First-principles data

orthorhombic AlGa₂ScO₆ in No. 33 | PBE0 (remark: without LO-TO splitting) | highest phonon wavenumber at q = 0 (without LO–TO splitting) 806 cm⁻¹
tetragonal NbAcO₄ in No. 88 | DFT-r2SCAN (remark: without LO-TO splitting) | highest phonon wavenumber at q = 0 (without LO–TO splitting) 814 cm⁻¹
orthorhombic TaHfYO₆ in No. 19 | DFT-HSE06 (remark: without LO-TO splitting) | highest phonon wavenumber at q = 0 (without LO–TO splitting) 859 cm⁻¹
triclinic La₇Ca₁₆Sb₈AsO₄₈ in No. 1 | r2SCANh (remark: without LO-TO splitting) | highest phonon wavenumber at q = 0 (without LO–TO splitting) 738 cm⁻¹
Ca3WO6 in R3 | DFT-HSE06 (remark: without LO-TO splitting) | highest phonon wavenumber at q = 0 (without LO–TO splitting) 822 cm⁻¹ [observed: Ca3WO6 (P21/c): highest zone-centre phonon 811 cm⁻¹ (powder, Raman)]
Lu2ScAlO6 in P21/c | DFT-HSE06 (remark: without LO-TO splitting) | highest phonon wavenumber at q = 0 (without LO–TO splitting) 699 cm⁻¹
rhombohedral ZrHf₄Pb₅O₁₅ in No. 160 | DFT-r2SCAN (remark: without LO-TO splitting) | highest phonon wavenumber at q = 0 (without LO–TO splitting) 804 cm⁻¹
monoclinic ZrMgSm₂O₆ in No. 14 | DFT-HSE06 (remark: without LO-TO splitting) | highest phonon wavenumber at q = 0 (without LO–TO splitting) 687 cm⁻¹
YScO3 in Pnma | DFT-r2SCAN (remark: without LO-TO splitting) | highest phonon wavenumber at q = 0 (without LO–TO splitting) 663 cm⁻¹
rhombohedral Ra₃As₂O₈ in No. 166 | DFT-r2SCAN (remark: without LO-TO splitting) | highest phonon wavenumber at q = 0 (without LO–TO splitting) 826 cm⁻¹
La2SiO5 in P21/c | DFT-HSE06 (remark: without LO-TO splitting) | highest phonon wavenumber at q = 0 (without LO–TO splitting) 1010 cm⁻¹
LuWN3 in C2/c | DFT-r2SCAN (remark: without LO-TO splitting) | highest phonon wavenumber at q = 0 (without LO–TO splitting) 1053 cm⁻¹
hexagonal Al₆Mg₂CaO₁₂ in No. 174 | DFT-HSE06 (remark: without LO-TO splitting) | highest phonon wavenumber at q = 0 (without LO–TO splitting) 799 cm⁻¹
tetragonal Ba₂O₃ in No. 129 | DFT-r2SCAN (remark: without LO-TO splitting) | highest phonon wavenumber at q = 0 (without LO–TO splitting) 915 cm⁻¹
trigonal Ca₂SrO₃ in No. 164 | DFT-r2SCAN (remark: without LO-TO splitting) | highest phonon wavenumber at q = 0 (without LO–TO splitting) 503 cm⁻¹
orthorhombic CrGaSiO₅ in No. 62 | DFT-r2SCAN (remark: without LO-TO splitting) | highest phonon wavenumber at q = 0 (without LO–TO splitting) 1130 cm⁻¹
perovskite lanthanum lutetium oxide | DFT-HSE06 (remark: without LO-TO splitting) | highest phonon wavenumber at q = 0 (without LO–TO splitting) 632 cm⁻¹